At the r²SCAN level, zinc-blende CuBr shows a modulus of rigidity of 12 GPa and a Young's modulus (Y) of 32 GPa.

According to r²SCAN, Pt31ZrS32 (No. 44) has a modulus of rigidity of 31 GPa and a Young's modulus (Y) of 86 GPa.

At the r²SCAN level, cubic HfO2 (No. 225) shows a modulus of rigidity of 123 GPa and a Young's modulus (Y) of 321 GPa. Experiment gives HfO2 (P21/c) a shear modulus of 109.2 GPa (powder, sonic resonance at room temperature). Experiment gives HfO2 (monoclinic, P21/c) a Young's modulus of 240 GPa (298 K).

At the r²SCAN level, RaNb2O6 (No. 14) shows a modulus of rigidity of 49 GPa and a Young's modulus (Y) of 128 GPa.

According to r²SCAN+rVV10, PaFeSb2 (No. 129) has a modulus of rigidity of 50 GPa and a Young's modulus (Y) of 127 GPa.

At the r²SCAN level, Hf5Ir3 (No. 193) shows a modulus of rigidity of 38 GPa and a Young's modulus (Y) of 105 GPa.

According to r²SCAN, Sc3IrC4 (C2/m) has a modulus of rigidity of 132 GPa and a Young's modulus (Y) of 326 GPa.

According to r²SCAN, Li3Nb4VO12 (No. 1) has a modulus of rigidity of 75 GPa and a Young's modulus (Y) of 189 GPa.